Computed values

Formula; Space group; Theory; Remark; Calculated band gap E_g [eV]; experiment
Hg8Cd15NbSe16S8; P1; DFT-HSE06; -; 0.00; -
CaLu₂ZrN₄; Cmmm; r2SCANh; -; 1.01; -
Al₄GeC₄; P6₃mc; DFT-HSE06; -; 1.62; -
Au₂O(SeO₃)₂; Pba2; DD-r2SCANH with spin-orbit coupling; -; 3.53; -
RbAuI₃; C2/m; DFT-HSE06; -; 0.86; band gap = 1.11 eV (distorted double perovskite, monoclinic, powder absorption spectroscopy)
Nd₂AgSe; Cmcm; r2SCAN+rVV10; 4f levels left out; 0.00; -
LiDyW₂O₈; P2/c; DD-r2SCANH; 4f levels left out; 6.09; -
ordered CdTe₀.₂₅S₀.₇₅; R3m; QSGW; -; 1.37; -
C₄H₄O₃N₂; P2₁2₁2₁; DFT-HSE06; -; 4.24; -
SrCaTbBiO₆; P1̄; DFT-HSE06; 4f levels left out; 3.74; -
Föppl-structure Li₂O₂; -; DFT-HSE06; -; 4.44; optical gap = 3.0 eV (powder, 295 K, UV/Vis diffuse reflectance)
Cu2MgSiSe2S2; C2; DD-r2SCANH with spin-orbit coupling; -; 2.73; -